We ran B3LYP on SrAg2Se2 in I4/mmm and found that its theoretical min. direct gap is 1.682 eV.
When PtTiCa2O6 in I4/m, #87 is calculated with HSE06, the theoretical E_gap is 2.58 eV.
When AuPdCa2 in Immm, #71 is calculated with PBEsol, the theoretical E_gap is 0.00 eV.
We ran LDA on Al2In3AsSb4 in R3m, #160 (at a pressure of 4.5 GPa) and found that its theoretical E_gap is 0.00 eV.
We ran r2SCAN on chalcopyrite silver aluminum telluride (under biaxial strain of +1.6% in the (110) plane, other dimensions fixed) and found that its theoretical E_gap is 1.57 eV. Experimentally, unstrained AgAlTe2 (I-42d) has a band gap of 2.3 eV.
We ran HSE06 on B3P2N in P3m1, #156 and found that its shear sound speed (polycrystalline) is 7.002 km/s and its Debye temperature from elastic constants is 1081 K.
We ran PBEsol on chalcopyrite silver indium selenide and found that its formation energy per atom is -0.37 eV per atom. Experiment gives it a formation enthalpy of -241.8 kJ/mol, or -0.6265 eV/atom.
When hexagonal tungsten carbide in P-6m2, #187 (under biaxial strain of -1.5% in the (11-20) plane) is calculated with OFR2, the V/N is 10.2 Å^3/atom. In experiments on unstrained WC (P-6m2), the volume is 10.38 Å³/atom (300 K, diffraction).
We ran r2SCAN on NbLi3S3Te in R3m, #160 (under biaxial strain of +1% in the (0001) plane) and found that its energy relative to the unstrained structure is 0.302 meV per atom and its average in-plane stress (tensile positive) is 0.164 GPa.
We ran r2SCAN on Si2SnGe in Fmm2, #42 and found that its lattice parameter a is 4.052 Å, its lattice constant b is 9.713 Å, its c lattice constant is 10.34 Å, its theoretical density is 4.040 g/cm^3, its avg. NN distance r_NN is 2.450 Å and its average distance from Sn to its 4 nearest neighbors is 2.610 Å.
We ran LDA on oxygen in P42/mnm, #136 and found that its V/N is 12.2 Å^3/atom.
We ran PBE0 on NiPdCl6 in R-3, #148 (remark: not the ground state) and found that its V/N is 20.8 Å^3/atom.
When AuPdCaP2 in I-4m2, #119 is calculated with HSE06, the formation energy per atom is -0.70 eV per atom.
We ran r2SCAN on Cd2BaCs2Se4 in C2/m, #12 (ε_[100] = +3.6%, uniaxial) and found that its lattice parameter a is 18.07 Å, its lattice constant b is 4.511 Å, its c lattice constant is 8.714 Å, its theoretical density is 4.747 g/cm^3, its avg. NN distance r_NN is 2.951 Å and its distance from barium to the closest atom in its first coordination shell is 3.247 Å.
When WCs2O2S2 in C2/c, #15 (under biaxial strain of -0.75% in the (001) plane) is calculated with PBEsol, the lowest optical phonon frequency at Γ (imaginary shown as negative) is 23.88 1/cm, the average high-frequency dielectric constant is 3.368 and the mean long-wavelength refractive index is 1.835.
We ran rMS-RPBEl on Ti3Co2Cu in P4/mmm (+3% biaxial strain in the (001) plane, other dimensions held) and found that its net spin moment is 0.17 μB per atom.